We ran PBE on Mo1 Si4 Ti2 W1 (space group Pm) (+3% biaxial strain in the (001) plane) and found that its a-axis length is 5.008 angstrom, its b is 4.160 angstrom, its unit cell dimension c is 5.804 angstrom, its density ρ is 6.703 g/cm³, its mean NN distance is 2.573 angstrom and its min. Mo–1NN distance is 2.566 angstrom.
When Na2 O3 Si1 (space group Cmc21) (+2.4% biaxial strain in the (010) plane) is calculated with PET-MAD-S 1.6 (machine-learned potential), the V/N is 13.1 Å³/atom. As measured, unstrained Na2 O3 Si1 (Cmc21) has a volume of 12.58 Å³/atom (diffraction).
When Co3Au3Sn2 (space group R3m) is calculated with LDA, the V/N is 16.3 Å³/atom.
When zinc-blende AlP (space group F-43m) (+1.12% shear strain between [110] and [001]) is calculated with PET-OMAD-S (machine-learned potential), the softest optical mode frequency at q = 0 (negative if unstable) is 430.5 cm^-1.
We ran PBEsol on Ag2CoAl (space group P4/mmm) (at 4 GPa) and found that its V/N is 13.9 Å³/atom.
When Hf5 N1 O4 (space group R-3m) is calculated with PBEsol, the V/N is 11.5 Å³/atom.
When Nb1 P2 Ta1 (space group Pmm2) is calculated with PBE, the elastic Debye temperature θD is 491.0 K.
We ran PBE+D3(BJ) on S1 Se1 W1 (space group Cm) (+1.6% biaxial strain in the (100) plane, other dimensions held) and found that its hole effective mass (harmonic mean over directions) is 0.697 mₑ, its energy difference ΔE with respect to the unstrained lattice is 7.476 meV atom⁻¹ and its mean in-plane stress (negative in compression) is 4.014 GPa.
We ran PBE on La2 Mn9 Pb6 Tb1 (space group P6/mmm) and found that its V/N is 22.3 Å³/atom.
When NiMn3Te4 (space group C2/m) is calculated with r2SCAN, the density of states at the Fermi level is 0.239 states/eV per atom, the spin polarisation in the vicinity of the Fermi level is 68.25 % and the largest atomic spin magnetic moment is 4.184 Bohr magnetons.
When As1 Nb1 O10 Ta2 (space group Pm) is calculated with r2SCAN, the calculated Eg (direct) is 0.931 eV.
When Al4 Ge4 Lu1 Sr1 (space group P2/m) is calculated with PBE, the V/N is 21.8 Å³/atom.
We ran rVV10 on Cr1 Hf1 N4 Ti2 (space group Pmmm) (-1% biaxial strain in the (001) plane) and found that its magnetic moment per atom is 0.20 μB/atom.
We ran SCAN on Ba2 Bi3 P1 Pd4 (space group P4mm) and found that its density of electronic states g(E) within roughly 0.2 eV on either side of the Fermi level is 0.516 states/eV per atom.
When Cu1 Mg1 O2 (space group Pm) is calculated with PBE, the a-axis length is 5.274 angstrom, the b is 3.301 angstrom, the unit cell dimension c is 11.40 angstrom, the density ρ is 4.011 g/cm³, the mean NN distance is 1.953 angstrom and the β angle of the conventional unit cell is 90.86 deg.
When GeHf2O6 (space group C2) (+3.6% biaxial strain in the (100) plane, other dimensions held) is calculated with PBE, the mean in-plane stress (negative in compression) is 2.808 GPa.